Relaxed structures from a DFT study of interstitial Au in LiTaO3 (R3c)

They can include metastable forms and reference structures, such as a clean host or a free molecule. Learned potentials proposed many of the starting structures, and made any amorphous part.

A periodic cell (AuLi16O48Ta16, charge +1), relaxed in r2SCAN with forces of up to 0.33 eV/Å left:
81
Lattice="5.1374 -8.8982 0 -5.1374 -8.8982 0 -5.1374 -2.9661 -9.201" pbc="T T T"
Li -2.615 -16.288 -9.171
Li -0.052 -11.866 -9.172
Li -2.633 -7.388 -9.124
Ta -5.2 -14.862 -8.519
Ta -7.779 -10.341 -8.494
Ta -2.595 -10.338 -8.502
Ta -5.19 -5.905 -8.373
O -4.459 -13.317 -7.561
O -6.744 -11.719 -7.569
O -4.265 -10.547 -7.557
O -7.09 -8.79 -7.567
O -4.281 -19.456 -7.511
O -4.158 -16.127 -7.544
O -6.808 -15.014 -7.49
O -1.635 -11.671 -7.485
O -1.97 -8.817 -7.495
O -4.542 -4.362 -7.482
O -1.71 -14.978 -7.446
O -4.195 -7.234 -7.444
Li -5.152 -8.88 -6.86
Li -0.055 -8.83 -6.859
Li -2.588 -13.324 -6.819
Li -2.652 -4.447 -6.826
Ta -5.133 -11.928 -6.399
Ta -2.605 -16.271 -6.182
Ta -0.111 -11.822 -6.172
Ta -2.608 -7.404 -6.132
O -3.842 -17.432 -5.256
O -3.255 -14.767 -5.183
O -1.081 -13.166 -5.203
O -6.163 -13.086 -5.188
O -3.57 -12.1 -5.204
O -5.539 -10.372 -5.202
O -0.703 -10.305 -5.164
Au -7.668 -10.207 -5.189
O -3.582 -8.701 -5.151
O -6.097 -7.604 -5.185
O -3.23 -5.851 -5.186
O -3.624 -3.284 -5.196
O -1.012 -7.562 -5.126
Li -0.019 -14.787 -4.589
Li -2.642 -10.376 -4.585
Li -0.045 -5.923 -4.568
Ta -2.607 -13.337 -3.866
Li -5.134 -11.845 -3.844
Ta -0.109 -8.866 -3.8
Ta -5.188 -8.849 -3.841
Ta -2.613 -4.436 -3.846
O -1.612 -14.663 -2.897
O 0.886 -13.519 -2.88
O -4.302 -13.444 -2.907
O -1.985 -11.795 -2.902
O -4.25 -10.28 -2.876
O -1.754 -9.07 -2.875
O -4.5 -7.338 -2.899
O 0.595 -7.334 -2.872
O -1.604 -5.746 -2.892
O -1.843 -2.932 -2.859
O -1.631 -17.917 -2.784
O 0.918 -10.158 -2.825
Li -0.049 -11.82 -2.266
Li -2.607 -7.381 -2.257
Li 2.512 -7.415 -2.261
Li -0.078 -2.932 -1.775
Ta -0.047 -14.82 -1.584
Ta -2.646 -10.38 -1.554
Ta 2.528 -10.368 -1.576
Ta -0.05 -5.895 -1.557
O -1.03 -16.129 -0.588
O -0.707 -13.289 -0.609
O 1.514 -11.698 -0.641
O -0.992 -10.578 -0.608
O -3.272 -8.828 -0.606
O 1.904 -8.83 -0.595
O -1.056 -7.219 -0.614
O -3.539 -6.122 -0.605
O 1.613 -6.094 -0.608
O -0.672 -4.376 -0.553
O -3.638 -11.682 -0.548
O -0.985 -1.694 -0.543
Li -0.044 -8.874 -0.172

A periodic cell (AuLi16O48Ta16, charge +1), relaxed in r2SCAN with forces of up to 0.35 eV/Å left:
81
Lattice="5.1374 -8.8982 0 -5.1374 -8.8982 0 -5.1374 -2.9661 -9.201" pbc="T T T"
Li -10.22 -11.803 -9.196
Li -7.632 -7.421 -9.18
Li -2.558 -7.404 -9.175
Ta -5.153 -14.905 -8.75
Ta -7.678 -10.366 -8.481
Ta -2.543 -10.352 -8.527
Ta -5.035 -5.893 -8.515
O -6.712 -15.08 -7.552
O -1.296 -11.517 -7.607
O -4.135 -19.434 -7.484
O -4.112 -16.057 -7.54
O -1.516 -15.138 -7.53
O -4.748 -13.355 -7.546
Au -2.637 -13.154 -7.544
O -6.7 -11.667 -7.496
O -4.195 -10.572 -7.533
O -1.89 -8.853 -7.526
O -7.044 -8.819 -7.535
O -4.062 -7.237 -7.548
O -4.432 -4.38 -7.512
Li -5.096 -17.788 -6.923
Li -7.632 -13.351 -6.923
Li -5.121 -8.855 -6.94
Ta -2.53 -16.303 -6.193
Li -5.133 -14.811 -6.191
Ta -5.101 -11.817 -6.185
Ta -2.538 -7.417 -6.213
Ta 0.102 -11.839 -6.148
O -0.841 -7.519 -5.252
O -3.535 -17.618 -5.241
O -3.303 -14.805 -5.205
O -6.038 -13.253 -5.228
O -0.925 -13.131 -5.176
O -5.786 -10.313 -5.24
O -0.597 -10.305 -5.225
O -3.532 -8.74 -5.244
O -6.027 -7.594 -5.225
O -3.156 -5.871 -5.248
O -3.393 -3.144 -5.218
O -3.52 -11.998 -5.127
Li -7.675 -10.352 -4.602
Li -2.504 -10.366 -4.585
Li -5.092 -5.896 -4.611
Li 0.068 -5.907 -4.121
Ta -2.54 -13.334 -3.921
Ta -5.097 -8.892 -3.93
Ta 0.043 -8.862 -3.907
Ta -2.501 -4.453 -3.898
O -1.603 -17.992 -2.952
O -1.521 -14.673 -2.988
O 0.98 -13.556 -2.958
O 1.053 -10.187 -2.965
O -1.621 -9.076 -2.965
O -4.431 -7.369 -2.951
O -1.869 -2.904 -2.952
O -4.159 -13.564 -2.884
O -1.901 -11.807 -2.942
O -4.11 -10.206 -2.938
O 0.667 -7.348 -2.902
O -1.505 -5.753 -2.893
Li 0.042 -11.842 -2.527
Li -2.529 -16.294 -2.325
Li -5.093 -11.871 -2.313
Li -2.505 -7.395 -2.27
Ta 0.049 -14.874 -1.662
Ta 2.633 -10.351 -1.642
Ta -2.554 -10.348 -1.646
Ta 0.042 -5.912 -1.515
O -0.987 -16.14 -0.688
O -0.692 -13.333 -0.7
O 1.594 -11.729 -0.724
O -0.881 -10.557 -0.702
O 1.943 -8.797 -0.721
O -0.867 -1.668 -0.653
O -3.511 -11.683 -0.636
O -3.169 -8.827 -0.643
O -0.952 -7.247 -0.598
O -3.477 -6.121 -0.636
O 1.699 -6.092 -0.587
O -0.605 -4.373 -0.617
Li 0 -8.89 -0.004

A periodic cell (AuLi16O48Ta16, charge +2, atomic moments summing to 0.9 μB), relaxed in r2SCAN with forces of up to 0.31 eV/Å left:
81
Lattice="5.1374 -8.8982 0 -5.1374 -8.8982 0 -5.1374 -2.9661 -9.201" pbc="T T T"
Li -5.119 -20.709 -9.197
Li -7.69 -16.287 -9.191
Li -7.633 -7.385 -9.186
Ta -5.152 -14.896 -8.749
Ta -7.678 -10.356 -8.519
Ta -2.52 -10.312 -8.538
Ta -5.027 -5.883 -8.546
O -1.592 -15.101 -7.598
O -4.617 -13.343 -7.585
O -1.34 -11.485 -7.607
O -4.124 -19.433 -7.492
O -4.128 -16.063 -7.521
O -6.702 -15.037 -7.548
O -6.69 -11.701 -7.53
O -4.155 -10.608 -7.536
O -7.034 -8.83 -7.538
O -1.885 -8.799 -7.544
O -4.079 -7.212 -7.541
O -4.457 -4.371 -7.524
Au -2.557 -13.312 -6.992
Li -5.115 -17.777 -6.937
Li -7.67 -13.369 -6.926
Li -5.089 -8.848 -6.942
Ta -2.556 -16.359 -6.188
Li -5.132 -14.824 -6.184
Ta -5.189 -11.796 -6.235
Ta 0.116 -11.802 -6.179
Ta -2.538 -7.404 -6.211
O -3.463 -12.072 -5.297
O -3.54 -8.727 -5.256
O -3.15 -5.849 -5.258
O -3.543 -17.664 -5.245
O -6.026 -13.246 -5.241
O -0.933 -13.16 -5.226
O -5.779 -10.312 -5.24
O -0.607 -10.311 -5.22
O -6.033 -7.592 -5.245
O -0.847 -7.519 -5.245
O -3.398 -3.137 -5.227
O -3.323 -14.903 -5.107
Li -2.526 -10.374 -4.653
Li -5.074 -5.905 -4.654
Li 2.598 -10.362 -4.54
Li 0.037 -5.921 -4.118
Ta -2.552 -13.368 -3.878
Ta -5.103 -8.869 -3.925
Ta 0.036 -8.863 -3.899
Ta -2.505 -4.443 -3.897
O -1.513 -14.67 -2.977
O 0.979 -13.538 -2.961
O -1.928 -11.811 -2.97
O -4.116 -10.209 -2.962
O -1.63 -9.077 -2.968
O -4.42 -7.351 -2.967
O -1.87 -2.893 -2.957
O -1.605 -17.978 -2.948
O -4.178 -13.542 -2.893
O 1.048 -10.178 -2.943
O 0.659 -7.355 -2.889
O -1.507 -5.746 -2.897
Li 0.028 -11.834 -2.533
Li -2.535 -16.29 -2.336
Li -5.106 -11.853 -2.324
Li -2.501 -7.389 -2.326
Ta 0.069 -14.864 -1.663
Ta -2.558 -10.33 -1.66
Ta 2.63 -10.347 -1.623
Ta 0.032 -5.915 -1.513
O -0.97 -16.125 -0.696
O -0.67 -13.322 -0.714
O -3.525 -11.676 -0.651
O 1.618 -11.708 -0.673
O -0.892 -10.565 -0.707
O -3.182 -8.822 -0.652
O 1.982 -8.835 -0.628
O -0.941 -7.257 -0.592
O -3.453 -6.112 -0.634
O 1.704 -6.079 -0.616
O -0.608 -4.375 -0.615
O -0.878 -1.658 -0.633
Li 0.056 -8.908 -0.018

A periodic cell (AuLi16O48Ta16, charge +5), relaxed in r2SCAN with forces of up to 0.13 eV/Å left:
81
Lattice="5.1374 -8.8982 0 -5.1374 -8.8982 0 -5.1374 -2.9661 -9.201" pbc="T T T"
Li -2.55 -7.397 -9.153
Ta -5.126 -14.925 -8.759
Ta -7.699 -10.388 -8.612
Ta -4.992 -5.852 -8.567
Ta -2.583 -10.311 -8.547
O -4.207 -19.421 -7.554
O -4.075 -16.083 -7.559
O -6.987 -8.858 -7.575
O -6.639 -15.03 -7.53
O -1.64 -14.905 -7.533
O -4.37 -13.346 -7.519
O -1.595 -11.782 -7.521
O -6.729 -11.732 -7.535
O -4.191 -10.634 -7.541
O -1.893 -8.857 -7.522
O -4.059 -7.181 -7.54
O -4.472 -4.335 -7.542
Li -5.141 -17.712 -6.951
Li -5.004 -8.848 -6.937
Li -2.564 -4.533 -6.936
Au -2.541 -13.332 -6.624
Ta -2.481 -16.483 -6.294
Ta -5.285 -11.793 -6.264
Li -5.147 -14.862 -6.199
Ta 0.17 -11.713 -6.233
Ta -2.533 -7.398 -6.202
O -3.236 -14.71 -5.343
O -1.02 -13.193 -5.316
O -3.412 -12.087 -5.314
O -3.536 -8.714 -5.255
O -6.02 -7.614 -5.263
O -3.144 -5.84 -5.264
O -3.53 -17.6 -5.241
O -6.028 -13.246 -5.24
O -5.766 -10.332 -5.227
O -0.603 -10.29 -5.242
O -0.834 -7.503 -5.247
O -3.445 -3.134 -5.215
Li -2.508 -10.315 -4.69
Li -5.06 -5.951 -4.705
Li 2.595 -10.35 -4.467
Li -0.043 -5.869 -4.128
Ta -5.083 -8.887 -3.914
Ta 0.039 -8.829 -3.893
Ta -2.541 -4.448 -3.883
Ta -2.538 -13.334 -3.706
O -1.583 -17.989 -2.952
O 0.939 -13.57 -2.966
O -4.056 -10.227 -2.982
O 1.064 -10.138 -2.963
O -1.901 -2.889 -2.978
O -1.568 -14.719 -2.931
O -4.195 -13.506 -2.867
O -1.82 -11.82 -2.906
O -1.612 -9.071 -2.945
O -4.433 -7.362 -2.945
O 0.658 -7.291 -2.92
O -1.522 -5.724 -2.868
Li 0.141 -11.812 -2.493
Li -2.513 -7.382 -2.442
Li -5.149 -11.789 -2.337
Li 2.564 -7.464 -2.327
Ta 0.055 -14.91 -1.642
Ta -2.518 -10.315 -1.647
Ta 2.635 -10.34 -1.629
Ta -0.014 -5.904 -1.5
O -0.659 -13.337 -0.69
O 1.594 -11.702 -0.724
O 1.991 -8.816 -0.662
O -0.862 -1.69 -0.673
O -0.951 -16.15 -0.599
O -3.505 -11.668 -0.64
O -0.885 -10.533 -0.628
O -3.207 -8.83 -0.645
O -0.959 -7.286 -0.597
O -3.45 -6.116 -0.633
O 1.668 -6.094 -0.58
O -0.632 -4.392 -0.542
Li -5.146 -8.916 -0.064
Li 0.108 -8.898 -0.082
Li -2.541 -4.384 -0.091

A periodic cell (AuLi38O114Ta38, charge +5), relaxed in r2SCAN:
191
Lattice="7.706 10.3812 4.6005 12.8434 -1.483 -4.6005 -5.1374 11.8642 -4.6005" pbc="T T T"
Li 7.732 10.43 -9.159
O 8.376 8.935 -7.513
O 6.15 10.564 -7.53
O 8.636 11.669 -7.532
Li 5.135 8.9 -7.046
Li 10.256 8.877 -6.855
Li 7.721 13.382 -6.899
Ta 10.292 5.922 -6.162
Ta 2.511 10.4 -6.222
Ta 7.748 10.418 -6.222
Ta 10.305 14.859 -6.193
O 4.453 7.447 -5.292
O 6.734 9.033 -5.289
O 4.223 10.213 -5.295
O 12.204 3.019 -5.207
O 9.27 4.603 -5.211
O 6.77 5.716 -5.208
O 11.946 5.713 -5.232
O 9.646 7.452 -5.203
O 1.565 9.076 -5.209
O 11.855 9.063 -5.207
O -0.935 10.188 -5.231
O 9.355 10.164 -5.216
O 1.931 11.92 -5.217
O 7.078 11.901 -5.206
O 12.205 11.907 -5.23
O 4.136 13.524 -5.2
O 9.29 13.51 -5.232
O 6.791 14.624 -5.213
O 11.93 14.615 -5.228
O 9.633 16.367 -5.227
O 11.88 17.901 -5.14
Li 2.54 7.412 -4.653
Li 7.718 7.394 -4.656
Li 5.15 11.88 -4.658
Li 10.281 2.978 -4.559
Li 12.81 7.381 -4.565
Li 10.288 11.842 -4.621
Li 0.013 11.887 -4.605
Li 7.69 16.315 -4.558
Li 12.87 16.265 -4.556
Ta 5.131 8.894 -4.166
Ta 7.694 4.37 -3.934
Ta 12.849 4.457 -3.865
Ta -0.063 8.946 -3.936
Ta 10.283 8.893 -3.866
Ta 12.873 13.318 -3.909
Ta -2.561 13.387 -3.91
Ta 2.57 13.352 -3.864
Ta 7.778 13.379 -3.936
Ta 10.274 0.052 -3.838
Ta 10.229 17.771 -3.837
Ta 15.455 17.768 -3.838
O 8.621 -0.177 -2.913
O 5.788 1.522 -2.92
O 10.94 1.556 -2.907
O 3.576 3.124 -2.925
O 8.719 3.121 -2.919
O 13.876 3.136 -2.938
O 6.061 4.235 -2.924
O 11.212 4.249 -2.909
O 3.227 5.979 -2.883
O 8.332 5.959 -2.92
O 13.494 6.004 -2.93
O 0.998 7.601 -2.923
O 11.29 7.576 -2.911
O 6.123 7.652 -2.94
O -1.657 8.684 -2.92
O 3.563 8.673 -2.94
O 8.623 8.704 -2.883
O 13.761 8.712 -2.915
O 0.635 10.43 -2.925
O 5.728 10.382 -2.946
O 10.916 10.432 -2.924
O 16.075 10.396 -2.925
O -1.577 12.022 -2.919
O 3.56 12.012 -2.878
O 8.714 12.034 -2.925
O 13.85 12.002 -2.935
O 0.917 13.139 -2.924
O 6.084 13.14 -2.921
O 16.328 13.109 -2.937
O 11.202 13.153 -2.917
O -1.908 14.889 -2.935
O 3.205 14.886 -2.91
O 8.349 14.891 -2.921
O 13.495 14.864 -2.932
O 16.426 16.441 -2.907
O 0.987 16.459 -2.914
O 6.124 16.485 -2.908
O 11.256 16.454 -2.914
O 3.464 17.582 -2.929
O 8.594 17.596 -2.907
O 13.778 17.571 -2.929
O 10.894 19.325 -2.931
Li 7.688 10.402 -2.564
Li 5.166 5.934 -2.494
Li 2.552 10.355 -2.488
Li 7.73 1.476 -2.251
Li -0.032 5.917 -2.276
Li 10.303 5.912 -2.275
Li 15.372 5.893 -2.262
Li 15.435 14.8 -2.294
Li 5.14 14.867 -2.274
Li 7.668 19.276 -2.297
Li 12.815 10.387 -2.238
Li 0.006 14.801 -2.239
Li 10.267 14.856 -2.25
Li 5.145 8.921 -1.795
Ta 7.738 7.31 -1.687
Ta 2.461 7.438 -1.685
Ta 5.216 11.949 -1.688
Ta 5.175 2.903 -1.644
Ta -0.032 2.984 -1.561
Ta 10.272 2.984 -1.561
Ta 12.842 7.377 -1.56
Ta 15.421 11.823 -1.592
Ta -0.072 11.861 -1.646
Ta 10.307 11.927 -1.644
Ta 2.601 16.33 -1.56
Ta 7.69 16.302 -1.562
Ta 12.857 16.252 -1.622
Ta 5.096 20.774 -1.592
Ta 17.98 7.415 -1.305
O 4.442 4.502 -0.65
O 14.521 7.188 -0.65
O 1.677 11.696 -0.651
O 1.926 0.058 -0.627
O 4.134 1.651 -0.629
O 1.637 2.751 -0.621
O 6.772 2.768 -0.606
O 9.628 4.521 -0.63
O 1.599 6.12 -0.618
O 6.67 6.107 -0.619
O 11.833 6.093 -0.608
O 9.312 7.223 -0.618
O 4.291 7.386 -0.586
O 6.866 8.922 -0.585
O 12.212 8.94 -0.621
O 1.953 8.967 -0.621
O 4.254 10.384 -0.59
O 9.294 10.494 -0.647
O 14.399 10.537 -0.628
O 19.514 10.524 -0.649
O 6.783 11.628 -0.609
O 17.064 11.65 -0.628
O 11.916 11.652 -0.63
O 4.499 13.353 -0.618
O 9.628 13.379 -0.605
O 14.762 13.376 -0.63
O 1.564 15.003 -0.621
O 6.682 14.976 -0.63
O 11.831 14.991 -0.616
O 4.219 16.099 -0.608
O 9.337 16.097 -0.601
O 7.057 17.847 -0.61
O 1.925 17.878 -0.648
O 4.125 19.44 -0.627
O 17.268 8.936 -0.537
O 1.673 20.618 -0.538
Li 2.496 4.444 0.001
Li 7.75 4.434 0.035
Li 10.314 8.838 0.002
Li 15.355 8.896 0.047
Li 12.816 13.346 -0.004
Li 2.6 13.409 0.001
Li 7.695 13.39 0.034
Li 5.144 17.784 0.044
Au 5.136 8.895 0.467
Ta 5.114 5.736 0.633
Ta 2.411 10.498 0.633
Ta 7.889 10.459 0.629
Ta 10.262 5.934 0.735
Ta 12.804 10.37 0.69
Ta 5.141 14.82 0.734
Ta 10.268 14.826 0.735
O 3.509 5.757 1.678
O 5.789 7.493 1.701
O 10.895 7.482 1.664
O 3.594 9.035 1.699
O 8.671 9.059 1.678
O 13.833 9.061 1.668
O 6.026 10.163 1.7
O 11.178 10.182 1.666
O 8.37 11.903 1.687
O 6.159 13.491 1.671
O 8.624 14.613 1.693
O 5.78 16.341 1.692
Li 7.76 7.402 2.337
Li 5.123 11.918 2.333
Li 10.294 11.883 2.36

A periodic cell (AuLi38O114Ta38, charge +5), relaxed in r2SCAN with forces of up to 0.27 eV/Å left:
191
Lattice="7.706 10.3812 4.6005 12.8434 -1.483 -4.6005 -5.1374 11.8642 -4.6005" pbc="T T T"
Li 7.712 10.388 -9.136
O 8.352 8.949 -7.546
O 6.129 10.536 -7.542
O 8.635 11.65 -7.533
Li 5.171 8.865 -6.862
Li 7.76 13.339 -6.945
Li 10.267 8.927 -6.843
Ta 2.715 10.507 -6.265
Ta 7.723 10.341 -6.212
Ta 10.294 14.847 -6.171
Ta 10.253 5.912 -6.087
O 1.515 9.018 -5.323
O -0.863 10.154 -5.324
O 12.215 3.013 -5.235
O 9.272 4.585 -5.193
O 6.786 5.721 -5.217
O 11.926 5.732 -5.208
O 4.508 7.49 -5.245
O 9.621 7.465 -5.202
O 6.692 9.07 -5.226
O 11.838 9.076 -5.235
O 4.216 10.194 -5.218
O 9.35 10.176 -5.236
O 1.917 11.887 -5.231
O 7.054 11.909 -5.244
O 12.203 11.934 -5.223
O 4.135 13.476 -5.246
O 9.276 13.512 -5.238
O 6.777 14.63 -5.236
O 11.945 14.628 -5.227
O 9.641 16.371 -5.194
O 11.885 17.969 -5.222
Li 7.737 16.302 -4.716
Li 10.281 2.955 -4.62
Li 2.614 7.373 -4.597
Li 7.711 7.417 -4.576
Li 12.854 7.428 -4.573
Li 0.017 11.922 -4.596
Li 10.286 11.87 -4.602
Li 12.895 16.287 -4.586
Li 5.138 11.857 -4.532
Ta 10.332 -0.036 -3.986
Ta 7.668 13.29 -3.986
Ta 10.399 17.826 -3.971
Ta 7.679 4.439 -3.867
Ta 12.866 4.442 -3.877
Ta 5.143 8.884 -3.863
Ta 10.281 8.915 -3.877
Ta -2.543 13.368 -3.852
Ta 2.561 13.354 -3.895
Ta 12.853 13.364 -3.869
Ta 15.405 17.783 -3.9
Ta 0.004 8.908 -3.708
O 8.598 -0.174 -2.968
O 10.935 1.502 -2.954
O 3.458 8.689 -2.965
O -1.534 11.997 -2.962
O 8.39 14.894 -2.988
O 5.763 1.496 -2.916
O 3.571 3.134 -2.941
O 8.706 3.106 -2.937
O 13.878 3.127 -2.926
O 6.039 4.226 -2.921
O 11.207 4.217 -2.937
O 3.207 5.992 -2.944
O 8.345 5.972 -2.921
O 13.502 5.981 -2.937
O 0.974 7.541 -2.919
O 6.136 7.572 -2.91
O 11.293 7.586 -2.943
O -1.658 8.721 -2.894
O 8.63 8.688 -2.927
O 13.772 8.691 -2.941
O 0.695 10.419 -2.906
O 5.77 10.437 -2.928
O 10.915 10.45 -2.925
O 16.046 10.44 -2.931
O 3.581 12.035 -2.929
O 8.699 12.035 -2.94
O 13.844 12.028 -2.916
O 0.924 13.135 -2.935
O 11.204 13.149 -2.92
O 6.073 13.154 -2.937
O 16.331 13.157 -2.919
O -1.902 14.874 -2.907
O 3.22 14.883 -2.94
O 13.491 14.9 -2.93
O 1.053 16.49 -2.935
O 6.136 16.524 -2.922
O 11.267 16.5 -2.92
O 16.424 16.499 -2.895
O 3.609 17.603 -2.907
O 13.778 17.586 -2.945
O 8.585 17.704 -2.942
O 10.917 19.349 -2.933
Li 10.303 5.926 -2.504
Li 15.418 5.951 -2.354
Li 12.837 10.377 -2.361
Li 7.667 1.539 -2.3
Li 5.133 5.916 -2.278
Li 7.688 10.359 -2.332
Li 0.011 14.845 -2.269
Li 5.116 14.814 -2.309
Li 10.349 14.831 -2.298
Li 15.399 14.842 -2.27
Li -0.016 5.905 -2.247
Li 2.607 10.387 -2.245
Au 7.701 19.279 -2.023
Ta 10.289 2.857 -1.676
Ta 7.751 16.122 -1.687
Ta 0.032 2.991 -1.6
Ta 5.116 2.96 -1.582
Ta 2.6 7.405 -1.567
Ta 7.698 7.414 -1.597
Ta 12.875 7.438 -1.624
Ta 18.047 7.438 -1.646
Ta -0.001 11.905 -1.556
Ta 5.111 11.894 -1.605
Ta 10.215 11.901 -1.633
Ta 15.398 11.862 -1.576
Ta 2.57 16.293 -1.594
Ta 12.855 16.324 -1.577
Li 5.091 17.748 -1.603
O 9.579 4.439 -0.678
O 11.862 6.062 -0.681
O 1.955 17.855 -0.65
O 6.995 17.902 -0.74
O 1.698 20.56 -0.658
O 1.905 0.018 -0.603
O 4.102 1.629 -0.649
O 1.649 2.738 -0.621
O 6.775 2.728 -0.641
O 4.496 4.492 -0.613
O 1.577 6.093 -0.631
O 6.722 6.092 -0.617
O 4.237 7.206 -0.632
O 9.379 7.229 -0.626
O 14.507 7.211 -0.65
O 1.943 8.947 -0.639
O 12.197 8.941 -0.642
O 17.336 8.93 -0.634
O 7.068 8.951 -0.639
O 14.402 10.531 -0.594
O 19.549 10.531 -0.645
O 4.146 10.565 -0.63
O 9.277 10.55 -0.63
O 17.058 11.648 -0.642
O 1.65 11.665 -0.627
O 6.787 11.679 -0.628
O 11.892 11.676 -0.613
O 4.506 13.441 -0.641
O 9.61 13.422 -0.649
O 14.759 13.391 -0.618
O 1.599 14.996 -0.61
O 6.718 15 -0.625
O 11.822 15.008 -0.642
O 9.334 16.138 -0.64
O 4.276 16.203 -0.644
O 4.233 19.355 -0.643
Li 10.281 8.919 -0.108
Li 15.414 8.89 -0.095
Li 7.638 4.406 0
Li 2.565 4.452 0.032
Li 5.14 8.899 -0.007
Li 2.572 13.333 0.04
Li 12.835 13.395 0.012
Li 7.704 13.363 0.068
Ta 10.249 5.805 0.445
Li 5.062 17.825 0.47
Ta 7.683 10.446 0.634
Ta 12.767 10.462 0.623
Ta 5.142 5.925 0.709
Ta 2.588 10.386 0.704
Ta 5.113 14.849 0.737
Ta 10.283 14.838 0.707
O 8.688 9.011 1.638
O 3.509 5.729 1.689
O 11.016 7.401 1.688
O 5.787 7.468 1.664
O 13.777 8.958 1.665
O 3.594 9.069 1.669
O 11.183 10.128 1.673
O 6.073 10.192 1.665
O 8.358 11.902 1.668
O 6.143 13.54 1.666
O 8.627 14.617 1.667
O 5.775 16.405 1.672
Li 7.667 7.343 2.258
Li 5.122 11.905 2.261
Li 10.287 11.907 2.333
Ta 10.089 8.966 2.932

A periodic cell (AuLi16O48Ta16, charge +2, atomic moments summing to 0.9 μB), relaxed in r2SCAN with forces of up to 0.28 eV/Å left:
81
Lattice="5.1374 -8.8982 0 -5.1374 -8.8982 0 -5.1374 -2.9661 -9.201" pbc="T T T"
Li -7.684 -16.293 -9.192
Li -7.635 -7.386 -9.175
Ta -5.151 -14.886 -8.746
Ta -7.67 -10.356 -8.518
Ta -2.523 -10.307 -8.542
Ta -5.027 -5.885 -8.545
O -1.58 -15.126 -7.591
O -4.584 -13.328 -7.597
O -1.342 -11.473 -7.618
O -1.881 -8.787 -7.554
O -4.127 -19.433 -7.491
O -4.125 -16.057 -7.514
O -6.692 -15.024 -7.543
O -6.688 -11.705 -7.53
O -4.15 -10.6 -7.529
O -7.038 -8.84 -7.528
O -4.072 -7.212 -7.543
O -4.458 -4.371 -7.53
Au -2.546 -13.331 -6.967
Li -5.111 -17.766 -6.944
Li -7.674 -13.368 -6.93
Li -5.096 -8.841 -6.936
Ta -2.561 -16.353 -6.18
Li -5.128 -14.825 -6.18
Ta -5.181 -11.793 -6.235
Ta 0.115 -11.793 -6.19
Ta -2.538 -7.406 -6.213
O -0.962 -13.174 -5.274
O -3.477 -12.066 -5.268
O -3.537 -8.725 -5.254
O -3.149 -5.85 -5.26
O -3.546 -17.672 -5.247
O -6.026 -13.247 -5.246
O -5.777 -10.308 -5.242
O -0.615 -10.319 -5.215
O -6.034 -7.591 -5.239
O -0.846 -7.524 -5.245
O -3.41 -3.142 -5.227
O -3.336 -14.919 -5.084
Li -5.077 -5.901 -4.671
Li -2.528 -10.376 -4.641
Li 2.596 -10.365 -4.537
Li 0.033 -5.929 -4.116
Ta -2.561 -13.364 -3.873
Ta -5.106 -8.868 -3.924
Ta 0.038 -8.867 -3.899
Ta -2.504 -4.442 -3.903
O -1.503 -14.66 -2.983
O 0.982 -13.536 -2.965
O -1.92 -11.814 -2.969
O -4.115 -10.208 -2.96
O -1.632 -9.081 -2.969
O -4.415 -7.352 -2.965
O -1.871 -2.89 -2.964
O -1.604 -17.976 -2.946
O -4.182 -13.542 -2.888
O 1.047 -10.182 -2.941
O 0.653 -7.361 -2.884
O -1.508 -5.747 -2.899
Li 0.031 -11.837 -2.52
Li -2.534 -16.286 -2.332
Li -5.109 -11.846 -2.323
Li -2.501 -7.393 -2.34
Ta 0.072 -14.861 -1.667
Ta -2.56 -10.331 -1.657
Ta 2.627 -10.347 -1.621
Ta 0.029 -5.915 -1.511
O -0.975 -16.118 -0.706
O -0.658 -13.316 -0.711
O -3.523 -11.682 -0.653
O 1.624 -11.708 -0.672
O -0.89 -10.562 -0.706
O -3.184 -8.828 -0.649
O 1.982 -8.834 -0.629
O -0.94 -7.261 -0.589
O -3.451 -6.115 -0.632
O 1.702 -6.074 -0.623
O -0.614 -4.378 -0.614
O -0.877 -1.663 -0.636
Li 0.01 -17.745 -0.009
Li 0.06 -8.905 -0.03
